compound; space group; case; method; calculated bandgap energy [eV]; lab value
PbZrN2; No. 166; -; r2SCAN; 0.34; -
HfNi2Si2; No. 139; uniaxial strain ∥ [110]: +1%; r2SCAN; 0.00; -
ScZn3AlO6; R3m; -2.25% biaxial strain in the (11-20) plane, other dimensions held; HSE06; 4.01; -
Cd3Al2O6; R3m; on the lattice of Mg3Al2O6; r2SCAN; 0.90; -
K2CaBr4; No. 139; keeping the Rb2CaBr4 lattice; HSE06; 5.03; -
CsIF6; No. 166; -; mBJ; 4.89; -
BaCuTe2; P4/nmm; +0.5% biaxial strain in the (001) plane; HSE06; 0.00; -
Zr2NbSn2Se10; No. 156; -; optB88-vdW; 0.00; -
Cs2Te3; No. 36; uniaxial strain ∥ [100]: +1%; PBEsol; 0.51; -
BeZnSeTe; No. 25; under biaxial strain of -3% in the (010) plane; r2SCAN+D3(BJ); 1.48; -
CuAlF4; No. 215; under 6 GPa; GW (G₀W₀@LDA); 4.07; -
C7H6N4S; No. 2; -; TASK; 2.42; -
LaPtSbO6; No. 149; -; B3LYP; 4.49; -
K2O; No. 166; -; TASK; 4.28; -
MoRu3Si2; No. 123; -; r2SCAN-L; 0.00; -
Au3SiTe4; No. 121; -; PBEsol; 0.00; -
CaCd2AsSb; No. 156; -; LDA; 0.00; -
Hg2Cd4S3Se3; No. 156; -; B3LYP; 1.24; -
K3ScF6; No. 87; -; r2SCAN0; 9.78; -
YBi; Pm-3m; on the lattice of ScBi; HSE06; 0.00; unstrained YBi (Fm-3m): band gap 0 eV (metallic, no gap)
C4Br2F6Te; No. 15; under 4.5 GPa; HSE06+D3; 3.29; -
CsCoC4O4; No. 82; under biaxial strain of -0.5% in the (001) plane; HSE06; 5.01; -
MgHF; I41md; -; HSE06; 6.45; -
Ti2TaV3C4; No. 164; under 16 GPa; r2SCAN+rVV10; 0.00; -